First-principles data

Q: What does EAM (force field) give for triclinic PdCoPt6Fe8 (P-1)?
A: The mean atomic volume is 12.6 Å^3/atom.

Q: What does rigid-ion Morse (force field) give for triclinic Zn4Si3GeO12 (P-1) (at 2.5 GPa)?
A: The mean atomic volume is 8.7 Å^3/atom.

Q: What does HSE06 hybrid DFT give for tetragonal AuBSe2 (I-42d)?
A: The mean atomic volume is 18.8 Å^3/atom.

Q: What does PET-MAD-S 1.6 (machine-learned potential) give for TaTcIrAl (F-43m)?
A: The mean atomic volume is 14.9 Å^3/atom.

Experiment gives TaFeTe3 (P21) a volume of 25.28 Å³/atom (diffraction).
Task: estimate the rev-vdW-DF2 result for monoclinic TaFeTe3 (P21/m) (ferromagnetic order).
Answer: mean atomic volume 25.1 Å^3/atom

Task: estimate the rev-vdW-DF2 result for rhombohedral LaFCl2 (R3m).
Answer: mean atomic volume 24.0 Å^3/atom

Experimentally, TaC (Fm-3m) has a volume of 11.04 Å³/atom (diffraction).
Q: What does r2SCAN+rVV10 give for rock-salt TaC (Fm-3m)?
A: The mean atomic volume is 11.1 Å^3/atom.

Q: What does rev-vdW-DF2 give for monoclinic PtTiZr2Se8 (P2/m) (at 3 GPa)?
A: The mean atomic volume is 21.6 Å^3/atom.

Task: estimate the PET-OMat-S (machine-learned potential) result for Pb4SnSe2Te3 (Imm2) (+4.5% biaxial strain in the (010) plane).
Answer: mean atomic volume 35.5 Å^3/atom

Q: What does HSE06 hybrid DFT give for tetragonal VScNO (P4/mmm)?
A: The mean atomic volume is 10.5 Å^3/atom.

Task: estimate the DFT-LDA result for rhombohedral TiCaH6 (R-3).
Answer: mean atomic volume 9.4 Å^3/atom

Task: estimate the r2SCAN meta-GGA result for orthorhombic Cd4SSe2Te (Pmm2) (at 2 GPa).
Answer: mean atomic volume 28.4 Å^3/atom

Task: estimate the MACE-MPA-0 (machine-learned potential) result for trigonal PbHfSi2O8 (P3).
Answer: mean atomic volume 21.2 Å^3/atom

Task: estimate the DFT (PBEsol) result for monoclinic Co4Pd4Si3Ge (Pm).
Answer: mean atomic volume 12.3 Å^3/atom

Q: What does r2SCAN meta-GGA give for orthorhombic Hg3Mg2SeSTe3 (C2221)?
A: The mean atomic volume is 31.6 Å^3/atom.

Q: What does PET-OMat-S (machine-learned potential) give for tetragonal TiNb8 (I4/mmm) (biaxially strained by -3.6% in the (100) plane)?
A: The mean atomic volume is 17.6 Å^3/atom.

Q: What does PET-OMat-S (machine-learned potential) give for ZrPtNi3Pd (Cm) (Cm order with 42% unlike pairs)?
A: The mean atomic volume is 13.9 Å^3/atom.

Task: estimate the r2SCAN meta-GGA result for Pd4In3Sn3 (P3m1).
Answer: mean atomic volume 21.3 Å^3/atom

Task: estimate the DFT (PBEsol) result for MgZn2Te3 (Cm).
Answer: mean atomic volume 29.7 Å^3/atom

Task: estimate the r2SCAN meta-GGA result for HfSi2O6 (C222) (at 10 GPa).
Answer: mean atomic volume 15.2 Å^3/atom

Task: estimate the r2SCAN meta-GGA result for trigonal IrGe4 (P3121) ([11-20] axis strained uniaxially by -1%).
Answer: mean atomic volume 17.4 Å^3/atom

Task: estimate the r2SCAN meta-GGA result for trigonal Co8TiNb2Ta (P3m1) (remark: doubtful).
Answer: mean atomic volume 12.8 Å^3/atom

Q: What does DFT (PBEsol) give for trigonal Be2Cd2SeTe3 (P3m1)?
A: The mean atomic volume is 26.4 Å^3/atom.

Q: What does HSE06 hybrid DFT give for trigonal SnCdPb2Se4 (P3m1)?
A: The mean atomic volume is 36.0 Å^3/atom.